DFT results

compound  space group  functional  result  experiment
layered perovskite strontium pyroniobate  Cmc21  DFT (r2SCAN)  atomic volume 13.9 A^3/atom  volume 13.58 Å³/atom (diffraction)
niobium indium carbide MAX phase  -  DFT (r2SCAN)  calculated bandgap energy 0.00 eV  band gap 0 eV (a metal, no gap)
KAg5Se  Cmcm  r²SCAN+rVV10  net spin moment 0.00 μ_B/atom  -
Ca3NH3  Pm-3m  DFT (r2SCAN)  formation energy from the elements -0.77 eV per atom  -